Q: What does DFT (r2SCAN) give for tetragonal divanadium pentoxide (V2O5) [I4/m]?
A: The ΔH_f is -2.44 eV/atom.
Experiment gives V2O5 (Pmmn) a formation enthalpy of -1551 kJ/mol (powder, 298 K, standard enthalpy quoted from the CRC Handbook).

Q: What does DFT (r2SCAN) give for TaIr7 [P4/mmm] (no spin)?
A: The ΔH_f is -0.31 eV/atom.

Q: What does r²SCAN+rVV10 give for tetragonal BaRu2Sb2 [I4/mmm]?
A: The ΔH_f is -0.52 eV/atom.

Task: estimate the DFT (r2SCAN) result for HfCuAu [P4/nmm].
Answer: ΔH_f -0.33 eV/atom